We ran rev-vdW-DF2 on BaAuInAs2 (space group P3m1) (-3% uniaxial strain along [0001]) and found that its mean atomic volume is 27.5 Å³ per atom.
When YBiO2Te (space group I4mm) is calculated with GW (G₀W₀@PBEsol), the calculated minimum direct band gap is 2.151 eV.
When In6PAs3Sb2 (space group P3m1) ((0001) biaxial strain, ε = +1.2%) is calculated with PBE, the lattice constant a is 4.113 Å, the c-axis lattice parameter is 20.77 Å, the density is 6.484 g/cm³, the average nearest-neighbour interatomic distance is 2.874 Å and the (0001) out-of-plane strain is -1.341 %.
We ran PBE on BiAu2 (space group Fd-3m) and found that its mean atomic volume is 22.0 Å³ per atom. In the lab, it shows a volume of 20.87 Å³/atom (diffraction).
When Ca2K3SbO6 (space group Fddd) (strained +1.12% in shear between [001] and [010]) is calculated with PET-OMat-S (machine-learned potential), the strain-induced change in total energy is 0.273 meV/atom and the shearing stress is 0.487 GPa.
When a sheet of Bi2OSe2 is calculated with PBE+D3(BJ), the electron affinity (EA) is 4.27 eV.
When alpha-cristobalite-like CO2 is calculated with LDA, the mean atomic volume is 7.3 Å³ per atom. Experimentally, CO2 (Pa-3) has a volume of 14.82 Å³/atom (150 K, diffraction).
When wurtzite CdSe is calculated with SevenNet-l3i5 (machine-learned potential) (remark: without LO-TO splitting), the top zone-centre optical mode is 171 cm-1.
When MoGeSi (space group I4mm) is calculated with LDA (remark: doubtful: it includes the strain energy of another functional's geometry), the formation energy per atom is -0.37 eV per atom.
When ZrHfCa2O6 (space group Fm-3m) (P = 3 GPa) is calculated with r²SCAN, the mean atomic volume is 13.5 Å³ per atom.
When NiCu (space group P4/nmm) is calculated with PBEsol, the lattice constant a is 2.478 Å, the c-axis lattice parameter is 7.044 Å, the density is 9.382 g/cm³ and the average nearest-neighbour interatomic distance is 2.451 Å.
When B6N5P (space group Cm) ((010) biaxial strain, ε = +2%) is calculated with PBEsol, the strain-induced change in total energy is 13.23 meV/atom and the mean in-plane stress (negative in compression) is 15.40 GPa.